Simulation summary

Experimentally, unstrained SiO2 (P42/mnm) has a highest zone-centre phonon of 966.2 cm⁻¹ (Raman).
Task: estimate the PBEsol result for orthorhombic tridymite (silica) (C222_1, No. 20) (biaxially strained by +0.75% in the (001) plane) (remark: without LO-TO splitting).
Answer: top zone-centre optical mode 1239 cm⁻¹

Task: estimate the MS2 result for cadmium silicon arsenide (I-42d, No. 122) (in the unit cell of ZnSiAs2).
Answer: hole effective mass (harmonic mean over directions) 0.234 m_e